DFT results

With LDA, we obtain for ZnSiN2 [R-3m] an atomic volume of 8.4 Å³/atom.

Experiment gives unstrained NiP2 (C2/c) a volume of 14.59 Å³/atom (diffraction). With GAM, we obtain for monoclinic nickel diphosphide (+3% isotropic strain within the (010) plane) an atomic volume of 15.6 Å³/atom.